Computed values

Ti2WRu3Si3 (space group Amm2), constrained to the Zr2WRu3Si3 lattice by OFR2 -> calculated band gap 0.0 eV
ordered InAs0.375Sb0.625 (space group C222), constrained to the In8P3Sb5 lattice by optB88-vdW -> calculated band gap 0.0 eV
hexaindium heptasulfide (space group P2_1/m), biaxially strained by -1.5% in the (001) plane by hybrid DFT (HSE06) -> calculated band gap 0.8 eV; vs experiment: unstrained In6S7 (P21/m): band gap = 0.93 eV (optical band-edge spectroscopy)
AlSBr (space group P2_1/m), constrained to the AlSCl lattice by rev-vdW-DF2 -> calculated band gap 2.7 eV
FeMn2S4 (space group C2/m) by PBEsol+DMFT -> calculated band gap 0.0 eV
CV2 (space group Pbcn) by PBEsol+DMFT -> calculated band gap 0.0 eV; vs experiment: VC0.5 (alloy, orthorhombic, Pbcn): band gap = 0 eV (a metal, no gap)
Bi6S2Te7 (space group C2/m), biaxially strained by -4.5% in the (100) plane by HSE06+D3(BJ) -> calculated band gap 1.1 eV
IrNi5CuAg (space group Immm) by DFT (r2SCAN) -> calculated band gap 0.0 eV
Nb5Te2 (space group I4/mmm), -1% biaxial strain in the (001) plane by MS0 -> calculated band gap 0.0 eV
TiGeO4 (space group I-4m2) by DFT (r2SCAN) -> calculated band gap 2.8 eV
TiIr (space group Pm-3m), P = 8 GPa by DFT (LDA) -> calculated band gap 0.0 eV; vs experiment: TiIr (phase not stated) at ambient pressure: band gap = 0 eV (a metal, no gap)
Co3Au3Sn2 (space group Pm), uniaxial ε_[010] = +2%, ε⊥ = 0 by HSE12s -> calculated band gap 0.0 eV
Ba2SrZr2PbO9 (space group P-3m1) by evGW@r2SCAN -> calculated band gap 5.0 eV
C6Al2Cl10N2S4 (space group P-1), P = 1.5 GPa by HSE06+D3 -> calculated band gap 1.5 eV
tetraiodosilane (space group I-42m) by PBEsol+D3(BJ) -> calculated band gap 1.8 eV
In4AsSb3 (space group R3m), on the lattice of In4PSb3 by hybrid DFT (HSE06) -> calculated band gap 0.0 eV